r2SCAN meta-GGA gives Sc2RhIrAl4 [Amm2] a volume per atom of 17.1 Å^3/atom. r2SCAN meta-GGA predicts that SrBiCuS₃ [Cmcm, no. 63] has a volume per atom of 22.7 Å^3/atom. r2SCAN meta-GGA gives Cs2CeF6 [P-3m1] a volume per atom of 20.8 Å^3/atom. r2SCAN meta-GGA predicts that Ni3Al15Ge4 [Im-3m] has a volume per atom of 16.7 Å^3/atom. r2SCAN meta-GGA gives Ni₄CuGe [C2/m, no. 12] a volume per atom of 11.0 Å^3/atom. r2SCAN meta-GGA predicts that Ba2Ag3InAl4 [P-4m2] has a volume per atom of 24.3 Å^3/atom. r2SCAN+rVV10 predicts that VSeS [R-3m, no. 166] has a volume per atom of 19.3 Å^3/atom. r2SCAN+rVV10 gives KB5O7(OH)2·H2O [P21/c] a volume per atom of 9.7 Å^3/atom. In experiments on it, the volume is 10.09 Å³/atom (293 K, diffraction).